DFT results

1. HfSnS2Te2 (P3m1), Ga-for-Sn substitution (Ga_Sn), -0.5% (0001) epitaxial strain, dopant fraction 1/4: PBE+D3(BJ) cell length a 3.774 Å, c 12.70 Å, doped-site bond distance d_avg, averaged over the 6 nearest neighbours 2.677 Å, relative change in mean atomic volume -0.074 %
2. orthorhombic silicon(IV) selenide: PBE+D3(BJ) cell length a 5.861 Å, b-axis length 9.485 Å, c 5.840 Å [experimental value: a = 5.998 Å (structure determination, on the paper's own axes)]
3. BAs (P63/mmc): rev-vdW-DF2 cell length a 3.392 Å, volumetric mass density 3.846 g cm⁻³, mean nearest-neighbour distance 1.958 Å, average spacing between adjacent layers 3.715 Å [experimental value: BAs (zincblende, F-43m): density 5.22 g/cm³ (300 K)]
4. strontium dichloride, film with its surfaces parallel to the (010) planes, ca. 13 Å thick: DFT-PBEsol cell length a 4.444 Å, b-axis length 6.578 Å, mean nearest-neighbour distance 2.833 Å, thickness excluding van der Waals radii 12.21 Å
5. gallium(III) nitride, Sn-for-Ga substitution (Sn_Ga), 1/18 substitution: DFT-PBEsol cell length a 3.207 Å, c 5.238 Å, doped-site bond distance d_avg, averaged over the 4 nearest neighbours 2.087 Å, relative change in mean atomic volume 2.641 %
6. Cr3Ge2 (P-6m2), Ga substituting for Ge (3-fold site), 1 in 12: DFT (r2SCAN) cell length a 4.056 Å, c 4.801 Å, doped-site bond distance d_avg, averaged over the 3 nearest neighbours 2.353 Å, relative change in mean atomic volume 0.031 %
7. cubic Laves phase CaPt2, Au-for-Pt substitution (Au_Pt), 25% Au doping: DFT (r2SCAN) cell length a 7.735 Å, doped-site bond distance d_avg, averaged over the 6 nearest neighbours 2.734 Å
8. AlB2P3 (Cmc2_1): DFT-PBE cell length a 10.33 Å, b-axis length 5.952 Å, c 5.615 Å
9. LaCrGe3 (P6_3/mmc): DFT-PBE cell length a 6.211 Å, c 5.758 Å [experimental value: a = 6.176, c = 5.745 Å (295 K, neutron powder diffraction)]
10. InAl2As3 (I-4m2): DFT-PBEsol cell length a 4.105 Å, c 17.43 Å, volumetric mass density 4.450 g cm⁻³, mean nearest-neighbour distance 2.490 Å, mean separation ⟨d⟩ between aluminum and its 4 closest neighbors 2.471 Å
11. pyrite cobalt disulphide: DFT-PBEsol cell length a 5.397 Å, volumetric mass density 5.199 g cm⁻³, mean nearest-neighbour distance 2.206 Å, separation of the closest pair of atoms 2.183 Å [experimental value: a = 5.535 Å, density 4.732 g/cm³]
12. WMo3S8 (P-6m2), Se-for-S substitution (Se_S) (site 1 of 4), 1/24 substitution: rVV10 cell length a 3.220 Å, c 24.96 Å, doped-site bond distance d_avg, averaged over the 3 nearest neighbours 2.569 Å, relative change in mean atomic volume 0.673 %